First-principles data

trigonal PtS₆Se₂Zr₃ (P3m1) / rev-vdW-DF2 / cell volume per atom 22.6 Å^3/atom
monoclinic C (C2/m) / MACE-MPA-0 (machine-learned potential) / cell volume per atom 6.1 Å^3/atom [experimental value: C (Fd-3m): volume 5.67 Å³/atom (293 K, diffraction)]